Simulation summary

[r2SCAN] trigonal MgO6Ta2 (space group P321, No. 150): bandgap pressure coefficient αP = 12.6 meV/GPa, computed dE_g/d ln V = -2.61 eV, computed volume deformation potential of the minimum direct band gap = -2.49 eV, bulk modulus = 208 GPa; vs observed: MgO6Ta2 (P42/mnm): bulk modulus = 205.8 GPa (powder, high-pressure synchrotron X-ray diffraction)
[r2SCAN] CuH (space group P63mc): bandgap pressure coefficient αP = 4.2 meV/GPa, computed dE_g/d ln V = -0.50 eV, computed volume deformation potential of the minimum direct band gap = 1.32 eV, bulk modulus = 119 GPa; vs observed: bulk modulus = 72.5 GPa (298 K, DAC XRD compression)
[r2SCAN] cubic HfO8Te3 (space group Ia-3, No. 206): bandgap pressure coefficient αP = -8.7 meV/GPa, computed dE_g/d ln V = 0.28 eV, computed volume deformation potential of the minimum direct band gap = 0.28 eV, bulk modulus = 32.6 GPa
[r2SCAN] tetragonal Li6MoN4 (space group P4_2/nmc, No. 137): bandgap pressure coefficient αP = 25.5 meV/GPa, computed dE_g/d ln V = -2.26 eV, computed volume deformation potential of the minimum direct band gap = -2.21 eV, bulk modulus = 88.8 GPa